formula & symmetry & case & expt. & theory & remark & result \\
\hline
trigonal Y$_{3}$SbTe$_{2}$ & P$\bar{3}$m1 & - & - & HSE06 & - & calculated band gap 0.00 eV \\
KTlCu4Nb2S8 & Pm & -1% biaxial strain in the (100) plane & - & HSE06 & - & calculated lowest direct bandgap 2.501 eV \\
trigonal Al$_{3}$BN$_{2}$As$_{2}$ & P3m1 & - & - & r2SCAN+SOC & - & formation energy -0.61 eV per atom \\
D022 VPt$_{3}$ & - & +2% biaxial strain in the (100) plane & unstrained VPt3 (I4/mmm): saturation moment per atom 0.025 μB (4.2 K, high-field magnetization to 150 kOe) & LDA & - & magnetic moment per atom 0.10 μ_B/atom \\
B2 RuAl & Pm-3m & -3.6% uniaxial strain along [001] & unstrained RuAl (Pm-3m): resistivity 14.3 μΩ cm (polycrystal, 300 K, van der Pauw) & PBEsol & - & 300 K lattice-scattering resistivity in the basal plane 6.482 μΩ·cm; c-axis ρ$_{e}$-ph at 300 K 6.036 μΩ·cm; total EPC strength λ 0.356; conduction-electron mean free path at 300 K 9.346 nm \\
tetragonal Mg$_{2}$TiCu & I4/mmm & - & - & PET-OMat-S (machine-learned potential) & - & bulk elastic modulus 67 GPa \\
chalcopyrite zinc tin phosphide & I$\bar{4}$2d & -0.8% uniaxial strain along [001] & - & LDA & - & wavenumber of the lowest-lying optical phonon at the Brillouin zone centre (negative if imaginary) 83.56 cm-1 \\
As2 Cu3 K1 Rb2 & R$\bar{3}$m & - & - & r2SCAN+D3(BJ)-ATM & - & formation energy -0.34 eV per atom \\
tetragonal BaCd$_{2}$AuZn & I4mm & - & - & MS-B86bl & doubtful: it includes the strain energy of another functional's geometry & formation energy -0.39 eV per atom \\
ZnCdP4 & Pc & +1.5% shear strain between [010] and [001] & - & PBEsol & - & wavenumber of the lowest-lying optical phonon at the Brillouin zone centre (negative if imaginary) 65.83 cm-1; ⟨ε$_{∞}$⟩ 10.28; n$_{avg}$ (long-wavelength limit, mean over directions) 3.205 \\
trigonal MgCa$_{2}$F$_{6}$ & P$\bar{3}$1m & +3% uniaxial strain along [0001] & - & r2SCAN & - & wavenumber of the lowest-lying optical phonon at the Brillouin zone centre (negative if imaginary) -64.95 cm-1; ⟨ε$_{∞}$⟩ 2.065; n$_{avg}$ (long-wavelength limit, mean over directions) 1.437; Δn (n$_{e}$ − n$_{o}$) -0.036 \\
tetragonal V$_{2}$ZnCu & P4mm & - & - & PET-MAD-S 1.6 (machine-learned potential) & - & wavenumber of the lowest-lying optical phonon at the Brillouin zone centre (negative if imaginary) 162.2 cm-1 \\